Calculated properties

## ordered Sn0.5Si0.5O2 (Cmmm), Si_Sn^{0} defect, supercell size: 24 atoms
HSE06 results
calculated max. energy gap near EF: 3.987 eV
calculated gap between the highest occupied and lowest unoccupied levels: 3.987 eV

## Ba2SrO3 (P-3m1)
PBE+D4+U results
calculated max. energy gap near EF: 2.422 eV
calculated gap between the highest occupied and lowest unoccupied levels: 2.422 eV

## rhombohedral FeF3 (R-3c), O substituting for F, 1 in 24
HSE06 results
remark: not the ground state
calculated max. energy gap near EF: 2.193 eV
calculated gap between the highest occupied and lowest unoccupied levels: 2.193 eV
total spin magnetic moment of the cell: 39 μB
largest local magnetic moment (spin contribution): 4.405 μB

## schiavinatoite (BNbO4), V_O^{0} defect, supercell size: 36 atoms
PBE results
calculated max. energy gap near EF: 1.914 eV
calculated gap between the highest occupied and lowest unoccupied levels: 0.199 eV

## ordered In0.625Al0.375P (R3m), V_In^{0} defect (site 1 of 5), supercell size: 48 atoms
PBEsol results
remark: doubtful: the moment doesn't fit the electron count, so bands are partly filled on this k-mesh
calculated max. energy gap near EF: 0.644 eV
calculated gap between the highest occupied and lowest unoccupied levels: 0.000 eV

## Zn2Mn3O8 (P63mc), neutral O vacancy (next to 3 Mn), 26-atom cell
PBE results
remark: doubtful
calculated max. energy gap near EF: 0.447 eV
calculated gap between the highest occupied and lowest unoccupied levels: 0.447 eV

## ordered Ge0.2Si0.8 (Cm), Al_Ge defect, substituted fraction x = 1/6
PW91 results
remark: doubtful: the k-points may have missed a band edge, or a crossing of bands
calculated max. energy gap near EF: 0.615 eV
calculated gap between the highest occupied and lowest unoccupied levels: 0.000 eV
expt.: Ge0.2Si0.8 (alloy, amorphous): optical gap = 1.62 eV (film, hydrogenated (a-Si1-xGex:H), glow discharge)

## O3-KCrS2
vdW-DF-cx results
calculated max. energy gap near EF: 1.135 eV
calculated gap between the highest occupied and lowest unoccupied levels: 1.135 eV

## Al3B5N8 (Cm)
mBJ results
calculated max. energy gap near EF: 4.603 eV
calculated gap between the highest occupied and lowest unoccupied levels: 4.603 eV

## HfTi3O8 (Cm), neutral O vacancy (site 4 of 8), 36-atom cell
PBEsol results
calculated max. energy gap near EF: 2.247 eV
calculated gap between the highest occupied and lowest unoccupied levels: 0.000 eV

## HgZn7S6Te2 (P3m1), V_Zn^{0} defect (site 1 of 7), supercell size: 48 atoms
PBE results
calculated max. energy gap near EF: 0.244 eV
calculated gap between the highest occupied and lowest unoccupied levels: 0.000 eV

## GeSi5 (I-4m2)
GFN1-xTB (tight binding) results
calculated max. energy gap near EF: 0.468 eV
calculated gap between the highest occupied and lowest unoccupied levels: 0.468 eV

## GaAlPAs (P3m1), Si_Ga defect (next to 3 As and 1 P), substituted fraction x = 1/8
LDA results
calculated max. energy gap near EF: 0.736 eV
calculated gap between the highest occupied and lowest unoccupied levels: 0.000 eV

## tetragonal CsHF2
PBEsol results
calculated max. energy gap near EF: 6.585 eV
calculated gap between the highest occupied and lowest unoccupied levels: 6.585 eV

## monoclinic InGaO3 (C2/m)
PBE+D3(BJ) results
calculated max. energy gap near EF: 1.686 eV
calculated gap between the highest occupied and lowest unoccupied levels: 1.686 eV
expt.: band gap = 3.3 eV (β-Ga2O3 type, approximate)

## hexagonal CsMgCl3 (P63/mmc), neutral Cl vacancy, 30-atom cell
vdW-DF2 results
calculated max. energy gap near EF: 3.921 eV
calculated gap between the highest occupied and lowest unoccupied levels: 0.000 eV
expt.: undoped CsMgCl3 (P63/mmc): band gap = 8.5 eV

## InGa2Al3As6 (Pm)
PBEsol results
calculated max. energy gap near EF: 0.721 eV
calculated gap between the highest occupied and lowest unoccupied levels: 0.721 eV

## ordered In0.25Ga0.75Se (P3m1), Sb_Se defect (site 3 of 4), -1% equibiaxial strain parallel to (0001), Sb doping level 6.25%
HSE06 results
calculated max. energy gap near EF: 0.969 eV
calculated gap between the highest occupied and lowest unoccupied levels: 0.000 eV

## ordered Mg0.5Zn0.5O (P3m1), P_O defect (next to 3 Mg and 1 Zn), substituted fraction x = 1/18
PBE results
calculated max. energy gap near EF: 0.684 eV
calculated gap between the highest occupied and lowest unoccupied levels: 0.000 eV
expt.: Mg0.5Zn0.5O (alloy): band gap = 4.5 eV (film, metastable solid solution)

## Cd6S5Se (P3m1)
PBEsol results
calculated max. energy gap near EF: 0.727 eV
calculated gap between the highest occupied and lowest unoccupied levels: 0.727 eV

## HgZn3S2Se2 (Amm2)
PBE+D3 results
calculated max. energy gap near EF: 0.837 eV
calculated gap between the highest occupied and lowest unoccupied levels: 0.837 eV

## stannite Cu2HgGeS4 (I-42m), Ge_Hg^{0} defect, +1.5% biaxial strain in the (001) plane, 32-atom supercell
HSE06+D3(BJ)-ATM results
calculated max. energy gap near EF: 0.516 eV
calculated gap between the highest occupied and lowest unoccupied levels: 0.516 eV
expt.: undoped Cu2HgGeS4 (high-temperature orthorhombic, Pmn21): band gap = 1.6 eV

## tungstenite (WS2) (P63/mmc), (0001) biaxial strain, ε∥ = +2%
GFN1-xTB (tight binding) results
calculated max. energy gap near EF: 1.755 eV
calculated gap between the highest occupied and lowest unoccupied levels: 1.755 eV
expt.: unstrained WS2 (P63/mmc): band gap = 1.49 eV (scanning tunnelling spectroscopy)

## Ga2S2Te (I41md)
LDA results
calculated max. energy gap near EF: 1.883 eV
calculated gap between the highest occupied and lowest unoccupied levels: 1.883 eV